{"formula": "ordered Al0.8Ga0.2As", "sg": "I-4", "xc": "PBEsol+D3", "harmonic mean of the directional hole effective masses [mₑ]": 0.209}
{"formula": "Cu1 Mo8", "sg": "I4/mmm", "case": "+1% uniaxial strain along [110]", "xc": "r2SCAN meta-GGA", "cell parameter a [angstrom]": 9.375, "cell length c [angstrom]": 3.141, "density ρ [g/cm³]": 10.00, "mean nearest-neighbor separation [angstrom]": 2.681, "min. Cu–1NN distance [angstrom]": 2.708, "longest Cu bond length in the first coordination shell [angstrom]": 2.729}
{"formula": "La4SnPbO10", "sg": "P2/m", "case": "+3% uniaxial strain along [010]", "xc": "B3LYP", "calculated band gap [eV]": 2.9}
{"formula": "Cu6 Nb1 Te8 V1", "sg": "P-4m2", "xc": "MACE-MPA-0 (machine-learned potential)", "K_0 [GPa]": 29}
{"formula": "HfGe3O8", "sg": "Cc", "xc": "PET-MAD-S 1.6+D3(BJ) (machine-learned potential)", "energy relative to the P2 ordering [meV per atom]": 6.897}
{"formula": "T-YNbO4", "case": "+2% biaxial strain in the (001) plane", "xc": "r²SCAN-L", "remark": "doubtful", "harmonic mean of the directional hole effective masses [mₑ]": 2.261}
{"formula": "Ge1 Ni2", "sg": "P6_3/mmc", "xc": "DFT-LDA", "near-Fermi-level density of states (DOS, window half-width ≈ 0.2 eV) [states/eV per atom]": 0.607}
{"formula": "Ag1 Cd2 V1", "sg": "P4/mmm", "case": "on the lattice of VCuCd2", "xc": "GGA-PBEsol", "calculated band gap [eV]": 0.0}
{"formula": "Pd3 S5 Se1", "sg": "R3", "case": "+2% biaxial strain in the (0001) plane, other dimensions held", "xc": "r²SCAN+D3(BJ)", "mean nearest-neighbor separation [angstrom]": 2.424, "min. Se–1NN distance [angstrom]": 2.508, "longest Se bond length in the first coordination shell [angstrom]": 2.508}
{"formula": "Ag3 Al1 F8", "sg": "C222", "case": "+2% uniaxial strain along [100], other dimensions held", "xc": "r2SCAN meta-GGA", "mean nearest-neighbor separation [angstrom]": 1.953, "min. F–1NN distance [angstrom]": 1.792, "longest F bond length in the first coordination shell [angstrom]": 2.118}
{"formula": "Ti2VSSe5", "sg": "P3m1", "case": "+4.5% shear strain between [11-20] and [1-100]", "xc": "r²SCAN+D3(BJ)", "near-Fermi-level density of states (DOS, window half-width ≈ 0.2 eV) [states/eV per atom]": 0.285, "spin polarisation in the vicinity of the Fermi level [%]": 33.28, "largest local magnetic moment (spin contribution) [μ_B]": 1.381}
{"formula": "Al1 Ga1 S1 Se2", "sg": "Cm", "case": "Cm order with 71% unlike pairs", "xc": "GGA-PBEsol", "atomic volume [Å³ per atom]": 24}
{"formula": "Co1 Cr4 Ga1 S8", "sg": "F-43m", "xc": "HSE06 hybrid DFT", "largest local magnetic moment (spin contribution) [μ_B]": 2.907}
{"formula": "Sc2V2O7", "sg": "C2/m", "case": "spins ferromagnetic", "xc": "HSEsol", "calculated band gap [eV]": 1.2}
{"formula": "As2 Hg1 P2 Zn1", "sg": "C2", "case": "C2 order with 83% unlike pairs", "xc": "PET-MAD-S 1.6 (machine-learned potential)", "formation energy [eV per atom]": 0.0}
{"formula": "Ir5 Rh3", "sg": "I-4m2", "xc": "PET-OMAD-S (machine-learned potential)", "arithmetic mean of the Voigt and Reuss shear moduli [GPa]": 227.8, "aggregate Young's modulus Y (VRH) [GPa]": 562.1, "elastic constant C11 [GPa]": 601.5, "elastic constant C12 [GPa]": 225.7, "elastic constant C13 [GPa]": 226.9, "elastic constant C33 [GPa]": 600.9}
{"formula": "B1 N2 Sb1", "sg": "P2_1/m", "xc": "DFT-LDA", "remark": "doubtful", "near-Fermi-level density of states (DOS, window half-width ≈ 0.2 eV) [states/eV per atom]": 0.103}
{"formula": "Na1 Se2 Ti1", "sg": "C2/c", "xc": "HSE06 hybrid DFT", "largest local magnetic moment (spin contribution) [μ_B]": 0.924}
{"formula": "Co1 V11", "sg": "Immm", "xc": "GGA-PBEsol", "remark": "doubtful: the average over energy may be far from the value at the Fermi level itself, and can even change the other way", "near-Fermi-level density of states (DOS, window half-width ≈ 0.4 eV) [states/eV per atom]": 1.262}
{"formula": "Al2 Se1 Si1", "sg": "R-3m", "xc": "MACE-MPA-0 (machine-learned potential)", "elastic constant C44 [GPa]": 41.81, "Poisson's ratio (Hill)": 0.315, "longitudinal wave speed c_L in a polycrystal [km/s]": 5.713, "polycrystalline shear wave velocity [km/s]": 2.972, "Debye temperature derived from elastic moduli [K]": 377.9}
{"formula": "Mg1 P2", "sg": "Cmce", "xc": "LAK", "calculated band gap [eV]": 1.3}
{"formula": "Ge2SeTe", "case": "sheet, +1.5% biaxial strain in its plane", "xc": "r2SCAN meta-GGA", "remark": "doubtful: it relaxed to a cell whose proportions differ from the given one's by over 8%", "calculated band gap [eV]": 1.2}
{"formula": "Al1 Au3 Ge4 Sr2", "sg": "P-4m2", "case": "+1.6% uniaxial strain along [001]", "xc": "r2SCAN meta-GGA", "near-Fermi-level density of states (DOS, window half-width ≈ 0.2 eV) [states/eV per atom]": 0.283}
{"formula": "Ag3 As1 O3", "sg": "R3c", "case": "+1.5% biaxial strain in the (0001) plane, other dimensions held", "xc": "GGA-PBEsol", "average electron effective mass [mₑ]": 1.23}
{"formula": "NbPt2Ni", "sg": "I4/mmm", "case": "on the lattice of HfPt2Ni", "xc": "r2SCAN meta-GGA", "polycrystalline shear wave velocity [km/s]": 2.570, "Debye temperature derived from elastic moduli [K]": 345.5}
{"formula": "Ca1 Ir1 La1 Zn1", "sg": "Amm2", "case": "-1.5% uniaxial strain along [001]", "xc": "HSE06 hybrid DFT", "near-Fermi-level density of states (DOS, window half-width ≈ 0.2 eV) [states/eV per atom]": 0.505, "⟨v_F⟩ [10⁵ m/s]": 4.278, "strain energy [meV per atom]": 0.947, "uniaxial stress σ (positive in tension) [GPa]": -0.841}
{"formula": "Cd2 Eu1 P2", "sg": "P-3m1", "xc": "DFT-LDA", "calculated band gap [eV]": 0.0, "experiment": "band gap = 1.23 eV (4 K, infrared transmission edge)"}
{"formula": "Na2InGaSe4", "sg": "I-4", "xc": "r2SCAN meta-GGA", "K_0 [GPa]": 29}
{"formula": "K1 O2 Ta1", "sg": "P6_3/mmc", "xc": "DD-r²SCANH", "calculated band gap [eV]": 2.3}
{"formula": "O8 Ta3", "sg": "Pmma", "case": "-1.5% uniaxial strain along [010]", "xc": "SevenNet-l3i5 (machine-learned potential)", "atomic volume [Å³ per atom]": 14, "experiment": "unstrained O8 Ta3 (Pmma): volume = 13.02 Å³/atom (diffraction)"}
{"formula": "Ni1 Pt3", "sg": "P4/nmm", "xc": "r2SCAN meta-GGA", "near-Fermi-level density of states (DOS, window half-width ≈ 0.2 eV) [states/eV per atom]": 1.295, "spin polarisation in the vicinity of the Fermi level [%]": -17.11, "largest local magnetic moment (spin contribution) [μ_B]": 0.817}
{"formula": "Cl6 K1 Mn1 Na1", "sg": "C2", "case": "spins up-up-down", "xc": "HSE06 hybrid DFT", "calculated band gap [eV]": 2.5}